Computed values

Calculations on cubic Cs2NaAlCl6 in Fm-3m (ε_biax = -3% in the (001) plane) with SevenNet-l3i5 (machine-learned potential) yield an average volume per atom of 27.7 Å3/atom.

Calculations on hexagonal Fe2CoPd in P-6m2 with DFT-PBE yield an average volume per atom of 12.7 Å3/atom.

Calculations on spinel CdAl2S4 with PET-MAD-S 1.6+D3(BJ) (machine-learned potential) yield an average volume per atom of 19.2 Å3/atom. As measured, CdAl2S4 (I-4) has a volume of 22.82 Å³/atom (diffraction).

With DFT-PBEsol, we obtain for linnaeite (Co3S4) (ε_biax = +0.75% in the (001) plane) an average volume per atom of 13.8 Å3/atom. Measurements on unstrained Co3S4 (Fd-3m) find a volume of 14.84 Å³/atom (diffraction).

With DFT (LDA), we obtain for tetragonal BaCaF2Cl2 in P4mm (uniaxial strain ∥ [001]: +1.6%) an average volume per atom of 18.8 Å3/atom.

With SCAN, we obtain for CuIn in Pm-3m an average volume per atom of 16.8 Å3/atom.

Calculations on Li2NbBiO6 in R3 with MACE-MPA-0 (machine-learned potential) yield an average volume per atom of 12.4 Å3/atom.

With DFT (LDA), we obtain for Al3GaTe4 in I422 (at 1.5 GPa) an average volume per atom of 25.4 Å3/atom.